We ran SevenNet-0 (machine-learned potential) on Er replacing Nb in wolframite InNbO4 (1 in 4) and found that its substitution energy is 2.4 eV.

We ran DFT-HSE06 on the orthorhombic MoPd2 (100) surface (Cmcm, #63) (4.1 Å film) (remark: doubtful: it includes the strain energy of another functional's geometry) and found that its surface energy is 2.3 J/m2.

When a neutral Ni-site vacancy in tetragonal Pt4NiAu (P4/mmm, #123) (24-atom cell, from the pure elements) is calculated with DFT-r2SCAN (remark: doubtful), the defect formation energy is 1.4 eV.

We ran DFT-HSE06 on tetragonal Mn2AlB2 (P4/mbm, #127) and found that its density of states within about 0.4 eV of the Fermi level is 0.153 states/eV per atom, its spin polarisation near the Fermi level is 6.85 % and its largest spin moment on one atom is 0.685 μB. In experiments on Mn2AlB2 (Cmmm), the ordered moment is 0.71 μB (for Mn, 1.6 K, neutron powder diffraction).

We ran DFT-PBEsol on MgHf4InC2 (P-6m2) and found that its density of states within about 0.4 eV of the Fermi level is 0.471 states/eV per atom.

We ran DFT-PBEsol on rhombohedral YNi2CuGa4 (R-3m, #166) and found that its energy of formation is -0.4 eV/atom.

When Ge substituting for Sb (site 3 of 3) in InGa4As2Sb3 (R3m) (1 in 9) is calculated with DFT-r2SCAN, the substitution energy is 0.7 eV.

When P replacing N (site 4 of 5) in triclinic Hf8CN5 (P1, #1) (1 in 10) is calculated with DFT-PBEsol, the substitution energy is 2.8 eV.

When YMn2O6 (P-31m) is calculated with DFT-HSE06, the largest spin moment on one atom is 2.682 μB.

When Cu replacing Mn (next to 10 Ir and 2 Mn) in orthorhombic Mn3Ir5 (Cmmm, #65) (1 in 12) is calculated with DFT-PBEsol (remark: doubtful: the cells may be in different spin or electronic states, so their differences needn't come from the stated change), the substitution energy is 2.3 eV.

We ran DFT-r2SCAN on Li replacing Mg in hexagonal Mg3RhPd2Ga3 (P-62m, #189) (1 in 9) and found that its substitution energy is 0.2 eV.

We ran N12-SX on the cubic Cs2CrF6 (110) surface (Fm-3m, #225) (6.3 Å film) and found that its net moment is 0.2 μB/atom.

We ran DFT-HSE06 on the tetragonal NbIr8 (110) surface (I4/mmm, #139) (17.4 Å film) and found that its work function is 5.2 eV.

When the monoclinic Zr3FeCu (110) surface (C2/m, #12) (9.1 Å film) is calculated with DFT-PBEsol, the surface energy is 2.0 J/m2.

We ran DFT-HSE06 on a neutral Ag-site vacancy in tetragonal AgCu2I4 (I-4, #82) (35-atom cell) and found that its density of states within about 0.4 eV of the Fermi level is 0.706 states/eV per atom.

We ran mBEEF on Ag replacing Au in cubic Hf3Au2Al (Fd-3m, #227) (1 in 8) and found that its calculated gap between filled and empty levels is 0.000 eV.